First-principles data

[r²SCAN+rVV10] V2TiS5Te [P3m1]: DOS within ~0.2 eV of EF = 0.329 states/eV per atom, spin polarisation near the Fermi level = 5.79 %, maximum local spin moment = 1.099 Bohr magnetons
[r²SCAN+D4+SOC] Bi2S2BrI [Pmm2]: V/N = 33 Å³/atom
[r²SCAN+SOC] HgGa2PbCl4 [No. 12] (remark: doubtful: it includes the strain energy of another functional's geometry): formation energy = -0.8 eV/atom
[DFT (PBEsol)] Ba2BiTaO6 [C2/m], -1% uniaxial strain along [001]: static dielectric constant ε0 = 77
[vdW-DF2] scheelite-type lutetium orthovanadate [No. 88]: V/N = 12 Å³/atom [lab value: LuVO4 (I41/amd): volume = 12.80 Å³/atom (298 K, diffraction)]
[LC-ωPBE] Pb4SeTe3 [No. 166]: theoretical minimum direct energy gap = 4.775 eV
[HSEsol] MgGaBi [No. 216]: V/N = 26 Å³/atom
[r2SCAN meta-GGA] HfMoP [P-62m], on the lattice of HfTiP: intrinsic resistivity at 300 K = 62 μΩ-cm
[DFT-LDA] HfGa2Al3 [P-4m2]: DOS within ~0.2 eV of EF = 0.378 states/eV per atom
[r2SCAN meta-GGA] CaMgAu2Sn [I-4m2]: formation energy = -0.6 eV/atom
[HSE06 hybrid DFT] LiLa2CuO2Se2 [No. 115]: theoretical minimum direct energy gap = 3.084 eV
[DFT-LDA] NiAs-type aluminum arsenide, (0001) plane strained biaxially by -2.4% (remark: doubtful): strain energy = 10.07 meV atom⁻¹